Computed values

Sr3Ti2SnO9 in P-3m1, uniaxial strain ∥ [11-20]: -3.6%, transverse dimensions constant | evGW@r²SCAN | calculated electronic band gap 5.42 eV
MgCu4P2 in P4_2/mnm, biaxially strained by -2.4% in the (001) plane, cell otherwise fixed | hybrid DFT (HSE06) | calculated electronic band gap 0.00 eV
Cs2PdH4 in P4_2/mnm, uniaxially strained by +2.4% along [001] | hybrid DFT (HSE06) | calculated electronic band gap 4.15 eV
In2SSe2 in R-3m | rVV10 | calculated electronic band gap 0.00 eV
CaSnO3 in R-3 | r²SCAN+rVV10 | calculated electronic band gap 3.66 eV [lab value: band gap 4.4 eV (powder, optical absorption)]
Hf3TaN4 in Pmm2, +2.25% uniaxial strain along [100] | hybrid DFT (HSE06) | calculated electronic band gap 0.00 eV
La2AuAl7 in P4mm | hybrid DFT (HSE06) | calculated electronic band gap 0.00 eV
SiS2 in Pna2_1, biaxially strained by +1.5% in the (001) plane, cell otherwise fixed | DFT (r2SCAN) | calculated electronic band gap 3.48 eV
K3Bi3TeS2Se3 in Cm | DFT (r2SCAN) | calculated electronic band gap 1.48 eV
Cu3CdZn2Te6 in P3m1 | hybrid DFT (HSE06) | calculated electronic band gap 0.00 eV
TaZr2Te6 in P-3m1 | r²SCAN+rVV10 | calculated electronic band gap 0.00 eV
HfScAu8Zn2 in P-1, under 3 GPa | hybrid DFT (HSE06) | calculated electronic band gap 0.00 eV
SiGe4C in P3m1, under 1.5 GPa | hybrid DFT (HSE06) | calculated electronic band gap 0.00 eV
NbIrCo2 in P4/mmm, +0.8% isotropic strain within the (110) plane | hybrid DFT (HSE06) | calculated electronic band gap 0.00 eV
Sn3Ge2C in I-4m2, -1% uniaxial strain along [001] | hybrid DFT (HSE06) | calculated electronic band gap 0.00 eV
KBa2SbO5 in Immm | evGW@r²SCAN | calculated electronic band gap 4.98 eV
La2Y2O in P4/mmm | optB88-vdW | calculated electronic band gap 0.00 eV
InAlPAs in Pmm2 | hybrid DFT (HSE06) | calculated electronic band gap 1.64 eV
In2GaN3 in P-3m1, +2% biaxial strain in the (0001) plane | HSE06@PBE | calculated electronic band gap 1.02 eV
FeSi-type RuSi in P2_13, uniaxially strained by -3% along [001] | HISS | calculated electronic band gap 0.81 eV [lab value: unstrained RuSi (P213): band gap 0.26 eV (electrical transport)]
Cs4PdPtH4 in Cmmm | DFT (LDA) | calculated electronic band gap 1.09 eV
HgPbS2 in Cm | DD-RSH-CAM | calculated electronic band gap 2.03 eV
Li2SrI4 in C2/m | DFT (r2SCAN) | calculated electronic band gap 4.63 eV
SrSnO3 in Cmcm, uniaxially strained by +1.6% along [100] | PBEsol+D3 | calculated electronic band gap 1.93 eV [lab value: unstrained SrSnO3 (Pnma): band gap 3.9 eV (powder, 295 K, UV-Vis-NIR reflectance)]
InAl2PAs2 in Immm | HISS+SOC | calculated electronic band gap 0.00 eV
MoCu3 in P4/mmm | DFT-PBEsol | calculated electronic band gap 0.00 eV
BaZn2Ni in R3m | PBEsol+DMFT | calculated electronic band gap 0.00 eV
NaLiCdTiO4 in I-4, -1.5% isotropic strain within the (001) plane | LMBJ | calculated electronic band gap 5.45 eV
ZrIrRhIn in I-4m2 | HSE12s | calculated electronic band gap 0.00 eV
Zr2P2O in C2/m, -1% biaxial strain in the (100) plane | hybrid DFT (HSE06) | calculated electronic band gap 0.00 eV
elpasolite Cs2NaYCl6 | HSE12 | calculated electronic band gap 7.04 eV
chalcopyrite CuBSe2, uniaxially strained by -3% along [110] | DFT (r2SCAN) | calculated electronic band gap 1.81 eV